crystal & space group & case & method & result & measured \\
\hline
hexagonal LiH & P63/mmc & - & vdW-DF & atomic volume 9.7 Å³/atom & LiH (Fm-3m): volume = 8.45 Å³/atom (diffraction) \\
PdNi3Si4 & Pm & +3.6% uniaxial strain along [001] & LDA & calculated bandgap 0.00 eV & - \\
orthorhombic Na2PtO2 & Immm & biaxially strained by +1.2% in the (001) plane & PBE & longest O bond length in the first coordination shell 2.075 Å; strain along the (001) plane normal -0.809 % & - \\
cubic CaV2O6 & Fm-3m & in the CaTa2O6 lattice & PBE & K0 79 GPa & CaV2O6 (C2/m): bulk modulus = 49.1 GPa (powder, high-pressure synchrotron X-ray diffraction) \\
monoclinic TiMoSi4 & P21/m & - & r2SCAN & volumetric mass density 4.976 g cm⁻³; mean nearest-neighbor separation 2.472 Å; length of lattice vector a 7.007 Å; lattice parameter b 3.523 Å; unit-cell edge length c 7.133 Å; β (conventional cell) 103.8 degrees & - \\
tetragonal SnHfO4 & I41/a & - & optB88-vdW & CBM effective mass 0.40 m_0 & - \\
tetragonal Ba3HfTi2O9 & P4/mmm & - & PBEsol & length of lattice vector a 4.057 Å; unit-cell edge length c 12.07 Å; volumetric mass density 6.938 g cm⁻³; mean nearest-neighbor separation 2.163 Å; shortest O–neighbor distance in the first coordination shell 1.951 Å; longest O bond length in the first coordination shell 2.112 Å & - \\
rhombohedral AlB3N2P2 & R3m & under 3 GPa pressure & PBE & atomic volume 10.0 Å³/atom & - \\